compound, space group, case, functional, result, experiment
C1 N1 V1 Zr1, I41md, -, r2SCAN, D_calc 6.458 g/cm^3; average nearest-neighbor distance 2.123 angstrom; lattice parameter a 4.434 angstrom; length of lattice vector c 8.799 angstrom; average of the 6 shortest interatomic distances from the Zr site 2.232 angstrom, -
NaMg4SbBi2, P4/mmm, -, r2SCAN, D_calc 4.511 g/cm^3; average nearest-neighbor distance 3.023 angstrom; lattice parameter a 4.702 angstrom; length of lattice vector c 10.99 angstrom; average of the 20 shortest interatomic distances from the Na site 4.230 angstrom, -
Ga1 Hf1 Zn1 Zr1, I-4m2, -, r2SCAN, D_calc 9.264 g/cm^3; average nearest-neighbor distance 2.908 angstrom; lattice parameter a 4.310 angstrom; length of lattice vector c 7.812 angstrom; average of the 12 shortest interatomic distances from the Zr site 2.955 angstrom, -
Cu4 Ni1 Ta1, F-43m, -, r2SCAN, D_calc 11.13 g/cm^3; average nearest-neighbor distance 2.482 angstrom; lattice parameter a 6.655 angstrom; average of the 16 shortest interatomic distances from the Ni site 2.789 angstrom, -
ordered Ge0.6875Sn0.3125, P3m1, -, r2SCAN, D_calc 5.435 g/cm^3; average nearest-neighbor distance 2.550 angstrom; lattice parameter a 4.197 angstrom; length of lattice vector c 27.90 angstrom; average of the 4 shortest interatomic distances from the Sn site 2.701 angstrom, -
Ni2 Sc3 Zn1, P4/mmm, -, PBEsol, D_calc 5.463 g/cm^3; average nearest-neighbor distance 2.733 angstrom; lattice parameter a 3.181 angstrom; length of lattice vector c 9.540 angstrom; average of the 8 shortest interatomic distances from the Ni site 2.718 angstrom, -
In3 P1 S3, Cm, -, r2SCAN, D_calc 4.150 g/cm^3; average nearest-neighbor distance 2.462 angstrom; lattice parameter a 13.52 angstrom; unit-cell parameter b 4.034 angstrom; length of lattice vector c 7.035 angstrom; interaxial angle β in the conventional cell 100.3 degrees, In3 P1 S3 (cubic): density = 4.99 g/cm³
ordered In0.5Al0.5Sb, P4/mmm, -, PBEsol, D_calc 6.598 g/cm^3; average nearest-neighbor distance 3.080 angstrom; lattice parameter a 3.571 angstrom; length of lattice vector c 7.603 angstrom; average of the 13 shortest interatomic distances from the Sb site 3.296 angstrom, -
In, P63/mmc, initial space group P63/mmc, r2SCAN, D_calc 7.227 g/cm^3; average nearest-neighbor distance 3.333 angstrom; lattice parameter a 3.333 angstrom; length of lattice vector c 10.96 angstrom; shortest interatomic distance involving In 3.333 angstrom, "In (distorted ccp, I4/mmm): density = 7.31 g/cm³"
Ge1 S3 Se1 Zn2, Cm, -, HSE06, D_calc 3.992 g/cm^3; average nearest-neighbor distance 2.279 angstrom; lattice parameter a 7.830 angstrom; unit-cell parameter b 7.941 angstrom; length of lattice vector c 6.350 angstrom; interaxial angle β in the conventional cell 127.1 degrees, -
Ba1 Hf1 O5 Si1, C2/c, -, r2SCAN, D_calc 6.189 g/cm^3; average nearest-neighbor distance 1.842 angstrom; lattice parameter a 7.037 angstrom; unit-cell parameter b 9.383 angstrom; length of lattice vector c 7.548 angstrom; interaxial angle β in the conventional cell 114.1 degrees, -
Y2CuAg, Amm2, -, r2SCAN, D_calc 6.250 g/cm^3; average nearest-neighbor distance 2.896 angstrom; lattice parameter a 4.637 angstrom; unit-cell parameter b 3.765 angstrom; length of lattice vector c 10.63 angstrom; average of the 9 shortest interatomic distances from the Cu site 2.984 angstrom, -
ordered CuSnAs1.5Sb0.5, C2, -, PBEsol, D_calc 5.974 g/cm^3; average nearest-neighbor distance 2.433 angstrom; lattice parameter a 12.91 angstrom; unit-cell parameter b 5.846 angstrom; length of lattice vector c 5.759 angstrom; interaxial angle β in the conventional cell 114.6 degrees, -
As1 Ga2 N2 Sb1, P3m1, -, r2SCAN, D_calc 5.851 g/cm^3; average nearest-neighbor distance 2.138 angstrom; lattice parameter a 3.797 angstrom; length of lattice vector c 8.276 angstrom; average of the 4 shortest interatomic distances from the Sb site 2.183 angstrom, -
chalcopyrite AgGaSe2, I-42d, -, r2SCAN, D_calc 5.604 g/cm^3; average nearest-neighbor distance 2.480 angstrom; lattice parameter a 6.009 angstrom; length of lattice vector c 11.02 angstrom; average of the 4 shortest interatomic distances from the Se site 2.536 angstrom, "density = 5.84 g/cm³ (chalcopyrite, X-ray), a = 5.989 Å (powder X-ray diffraction)"
Hf2 O1 S1, P63/mmc, -, r2SCAN, D_calc 11.84 g/cm^3; average nearest-neighbor distance 2.403 angstrom; lattice parameter a 3.158 angstrom; length of lattice vector c 13.15 angstrom; average of the 6 shortest interatomic distances from the O site 2.347 angstrom, -
ordered Sr2MgSb1.5As0.5, Cm, -, r2SCAN, D_calc 4.219 g/cm^3; average nearest-neighbor distance 2.970 angstrom; lattice parameter a 17.49 angstrom; unit-cell parameter b 4.664 angstrom; length of lattice vector c 8.101 angstrom; interaxial angle β in the conventional cell 90.39 degrees, -
Ni1 Ru2, P-3m1, -, r2SCAN, D_calc 11.34 g/cm^3; average nearest-neighbor distance 2.600 angstrom; lattice parameter a 2.642 angstrom; length of lattice vector c 6.318 angstrom; average of the 12 shortest interatomic distances from the Ru site 2.621 angstrom, -
Ti4SiGe3Te4, I-42m, -, PBEsol, D_calc 6.979 g/cm^3; average nearest-neighbor distance 2.694 angstrom; lattice parameter a 5.175 angstrom; length of lattice vector c 16.84 angstrom; Ge–neighbour distance averaged over the 8 closest atoms 2.652 angstrom; Si–neighbour distance averaged over the 8 closest atoms 2.642 angstrom, -
Ag3PdAl3, I4mm, -, r2SCAN, D_calc 7.638 g/cm^3; average nearest-neighbor distance 2.658 angstrom; lattice parameter a 3.316 angstrom; length of lattice vector c 20.21 angstrom; Ag–neighbour distance averaged over the 12 closest atoms 2.902 angstrom; Pd–neighbour distance averaged over the 12 closest atoms 2.843 angstrom, -
In2 Ni1 Zr3, P-3m1, -, PBEsol, D_calc 7.867 g/cm^3; average nearest-neighbor distance 2.906 angstrom; lattice parameter a 4.775 angstrom; length of lattice vector c 6.007 angstrom; average of the 14 shortest interatomic distances from the Ni site 3.127 angstrom, -
Sc1 V5, Cmmm, -, r2SCAN, D_calc 5.623 g/cm^3; average nearest-neighbor distance 2.565 angstrom; lattice parameter a 4.398 angstrom; unit-cell parameter b 9.286 angstrom; length of lattice vector c 4.333 angstrom; mean first-shell distance ⟨R⟩ for the V site 2.794 angstrom, -
Co1 Cu4 Nb1, F-43m, -, r2SCAN, D_calc 9.162 g/cm^3; average nearest-neighbor distance 2.479 angstrom; lattice parameter a 6.652 angstrom; average of the 16 shortest interatomic distances from the Co site 2.787 angstrom, -
KAg2SbSe3S, Cm, -, PBEsol, D_calc 4.977 g/cm^3; average nearest-neighbor distance 2.544 angstrom; lattice parameter a 9.566 angstrom; unit-cell parameter b 9.308 angstrom; length of lattice vector c 6.643 angstrom; interaxial angle β in the conventional cell 133.3 degrees, -